formula & symmetry & case & measured & theory & remark & result \\
\hline
CoNi$_{3}$ & R-3m & (0001)-plane biaxial strain: +2.4% & - & r²SCAN+rVV10 & - & atomic volume 11 Å^3/atom \\
Hf$_{4}$ZnGa & I422 & - & - & r²SCAN & - & electrical resistivity at 300 K 63 uOhm cm \\
CdZn$_{2}$S$_{3}$ & I-4m2 & - & - & PBEsol & without LO-TO splitting & highest phonon wavenumber at q = 0 (without LO–TO splitting) 317 cm-1 \\
rhombohedral Sb & - & (10-10)-plane biaxial strain: +1.5% & unstrained Sb (amorphous): band gap 0.1 eV & HSE12s & - & computed band gap 0.0 eV \\
Hf$_{2}$Ge & I4/mcm & uniaxial [110] strain of +0.5% & - & r²SCAN & - & atomic volume 19 Å^3/atom \\
In$_{2}$GaN$_{2}$As & P3m1 & - & - & PBEsol & - & bulk modulus 94 GPa \\
LaIn$_{2}$NC$_{2}$ & P-3m1 & - & - & r²SCAN & - & atomic volume 15 Å^3/atom \\
rhombohedral KNbO3 & R3m & +2% biaxial strain in the (0001) plane & unstrained KNbO3 (R3m): highest zone-centre phonon 600 cm⁻¹ (A1(TO) frequency) & r²SCAN & without LO-TO splitting & highest phonon wavenumber at q = 0 (without LO–TO splitting) 586 cm-1 \\
Lu4Si3GeO14 & Pm & - & - & MACE-MPA-0 (machine-learned potential) & - & bulk modulus 114 GPa \\
gamma-InSe & R3m & - & smallest direct gap 1.35 eV (rhombohedral) & r²SCAN+D3(BJ) & - & computed direct band gap 0.823 eV \\
argutite (GeO$_{2}$) & - & (110)-plane biaxial strain: +2% & - & LDA & - & strain-induced change in total energy 14.26 meV/atom; half-trace of the in-plane stress tensor (compression negative) 11.61 GPa \\
CaMg2Ag3 & P4/mmm & - & - & HSE12 & - & N(E) within ~0.2 eV of E$_{F}$ 0.299 states/eV per atom; G$_{VRH}$ 21.56 GPa; aggregate Young's modulus Y (VRH) 56.72 GPa; C$_{11}$ 64.31 GPa; C$_{12}$ 42.09 GPa; C$_{13}$ 44.66 GPa \\
MnAu$_{5}$ & P-62m & 6 GPa & - & PBEsol & - & computed band gap 0.0 eV \\
RbAgSnCl$_{6}$ & P312 & - & - & PBEsol & - & lowest ω$_{opt}$(Γ) (< 0 if imaginary) 19.85 cm-1; average electronic part of the relative permittivity 2.898; mean long-wavelength refractive index 1.702 \\
CsH$_{2}$I & Pmmn & - & - & PBEsol+D3(BJ) & - & lowest ω$_{opt}$(Γ) (< 0 if imaginary) -185.9 cm-1 \\
ordered Cd$_{0.8}$Hg$_{0.2}$Se & R3m & 8 GPa & - & MACE-MPA-0+D3(BJ) (machine-learned potential) & without LO-TO splitting & highest phonon wavenumber at q = 0 (without LO–TO splitting) 228 cm-1 \\
Ti6Al2O & P-3m1 & on the lattice of Ti6In2O & - & r²SCAN & - & mean nearest-neighbor separation 2.300 Å; mean distance between the aluminum site and the 12 closest atoms 2.945 Å \\
Ni$_{2}$HfAs$_{2}$ & P-3m1 & - & - & LAK & doubtful: it includes the strain energy of another functional's geometry & formation energy from the elements -0.5 eV per atom \\
Y$_{2}$AuGe & Amm2 & - & - & r²SCAN & - & formation energy from the elements -1.0 eV per atom \\
Cu$_{3}$SbS$_{4}$ & P-43m & - & - & PBEsol & - & lowest ω$_{opt}$(Γ) (< 0 if imaginary) 71.48 cm-1 \\
MgCdZnSe$_{2}$S & C2 & - & - & r²SCAN & - & average electron effective mass 0.17 m0 \\
Au4CuSi & P4/mmm & - & - & PET-OMat-S (machine-learned potential) & - & C$_{44}$ 14.52 GPa; Poisson's ratio (Voigt–Reuss–Hill average) 0.462; polycrystalline longitudinal sound velocity 2.934 km/s; transverse acoustic velocity v$_{T}$ in polycrystalline form 0.780 km/s; Debye temperature Θ$_{D}$ from the average sound velocity 100.9 K \\
Ga$_{2}$AlNP$_{2}$ & I-4m2 & - & - & PBEsol & without LO-TO splitting & highest phonon wavenumber at q = 0 (without LO–TO splitting) 514 cm-1 \\
GaAl2Te3 & C2/m & - & - & RS-DDH+SOC & - & computed band gap 2.0 eV \\
Ca$_{4}$ZnCdAs$_{4}$ & Cm & - & - & HSE06 & - & computed band gap 1.6 eV \\
FeNi$_{2}$HgN & P4/mmm & - & - & PBEsol & - & formation energy from the elements -0.1 eV per atom \\
Ba$_{4}$Li$_{3}$AgAs$_{4}$ & Imm2 & in the unit cell of Ba$_{4}$Li$_{3}$AgP$_{4}$ & - & LDA & - & computed band gap 0.6 eV \\
Cu$_{3}$VSSe$_{3}$ & R3m & - & - & MN12-L & - & average electron effective mass 1.97 m0 \\
Ag$_{2}$InGaTe$_{4}$ & I-4 & 4 GPa & - & r²SCAN & without LO-TO splitting & highest phonon wavenumber at q = 0 (without LO–TO splitting) 218 cm-1 \\
Mg3ZnGe4As8 & P1 & - & - & r²SCAN & - & average electron effective mass 0.10 m0 \\
AgZnVO$_{4}$ & I-4 & - & - & PBEsol+DMFT & - & max. long-lived d moment (PM state) 0.000 μB; maximum instantaneous local moment of a d shell 1.492 μB \\
AgNi$_{5}$ & Pmmm & in the unit cell of AgCu$_{5}$ & - & PBEsol & - & lowest ω$_{opt}$(Γ) (< 0 if imaginary) 85.79 cm-1 \\